| compound | symmetry | system | functional | remark | WF [eV] | experiment |
|---|---|---|---|---|---|---|
| InBi | P4/nmm | (001) surface, 4.9 Å film | DFT-PBE | - | 4.39 | - |
| WC-type MoN | P-6m2 | (11-20) surface, 4.3 Å film | DFT-PBEsol | - | 4.17 | MoN (phase not stated): work function 5.33 eV (capacitor top electrode material) |
| tetragonal Hf2Au | I4/mmm, no. 139 | (001) facet, 17.6 Å thick film | DFT-PBE | - | 4.01 | - |
| tetragonal Mn2CdSi | P4/mmm, no. 123 | (110) facet, 7.7 Å thick film | rVV10 | - | 4.60 | - |
| LaPt2GeSi | Pmm2 | (010) surface, 10.8 Å film | DFT-r2SCAN | - | 4.05 | - |
| gallium germanium telluride | - | neutral vacancy on the Ge sublattice in a sheet, 24-atom simulation cell | DFT-PBEsol | doubtful | 4.77 | - |
| monoclinic MoReSe4 | Cm, no. 8 | sheet, 2-layer-thick film | r²SCAN+rVV10 | - | 4.36 | - |
| PdNb2S6 | - | sheet | DFT-r2SCAN | - | 5.67 | - |
| YbTe | Fm-3m | (001) surface, 12.5 Å film | DFT-PBEsol | - | 3.18 | - |
| SmCd | Pm-3m | (110) surface, 5.5 Å film | DFT-PBE | - | 2.99 | - |
| Li4Ag2PbBi | R3m | (11-20) surface, 7.1 Å film | DFT-PBEsol | - | 4.00 | - |
| orthorhombic ordered NiGe0.5Si0.5 | Pmn21, no. 31 | (100) facet, 5.1 Å thick film | DFT-PBEsol | - | 4.64 | - |
| RuNiAl2 | - | (110) film, approx. thickness 10 Å, Co instead of the outermost Al | DFT-PBEsol | - | 5.08 | - |
| LaYTe6 | Amm2 | sheet, 2 layers | DFT (LDA) | - | 5.11 | - |
| MoGe2 | - | (001) film, about 12 Å thick | DFT-PBE | - | 4.40 | - |
| orthorhombic TaNb2CN2 | Imm2, no. 44 | (010) facet, 6.6 Å thick film | DFT-r2SCAN | - | 2.99 | - |
| delta-hafnium nitride | - | (001) facet, 9.1 Å thick film | DFT-PBE | - | 2.29 | HfN (Fm-3m): work function 3.7 eV |
| FeMoAs2 | Pmn21 | (100) surface, 6.7 Å film | DFT-PBE | - | 4.50 | - |
| tetragonal BaCr2As2 | I4/mmm, no. 139 | (101) facet, 3.8 Å thick film | DFT-r2SCAN | not the ground state; doubtful | 3.93 | - |
| trigonal CSi3 | P3m1, no. 156 | (11-20) facet, 5.1 Å thick film | optB88-vdW | - | 5.13 | - |
| hexagonal HfGa | P-6m2, no. 187 | (11-20) facet, 6.2 Å thick film | DFT-PBEsol | - | 3.37 | - |
| monoclinic ordered CoGe0.5Si0.5 | P21, no. 4 | (001) facet, 17.9 Å thick film | LAK | - | 4.51 | - |
| Ru2ZnGe | P4/mmm | (110) surface, 8.4 Å film | r²SCAN+rVV10 | - | 4.77 | - |
| CoWP | Pnma | (010) surface, 5.6 Å film | rev-vdW-DF2 | - | 5.12 | - |
| tetragonal Na2Au | I4/mcm, no. 140 | (101) facet, 10.9 Å thick film | DFT (LDA) | - | 3.06 | - |
| CoPd | - | (001) film, ~9 Å thick ({311} of the parent cubic lattice) | DFT (LDA) | - | 5.18 | - |
| monoclinic FeCoSi2 | P21, no. 4 | (100) facet, 4.4 Å thick film | DFT-PBEsol | - | 4.62 | - |
| ScBi2SbTe6 | - | Cd substituting for Bi (site 2 of 2) in a sheet, 1 in 4 | DFT-PBE | doubtful | 5.01 | - |
| RbHg2 | Imma | (100) surface, 5.3 Å film | DFT-r2SCAN | - | 2.55 | - |
| WTe2 | Pmn21 | sheet, 1 layer | DFT (LDA) | - | 4.61 | WTe2 (Pmn21): work function 4.9 eV ((001) face, laser ARPES) |
| orthorhombic WGeSi | Cmcm, no. 63 | (100) facet, 6.9 Å thick film | DFT-PBEsol | - | 4.42 | - |
| trigonal NbSSe | P-3m1, no. 164 | sheet, 1L | DFT (LDA) | doubtful | 6.07 | - |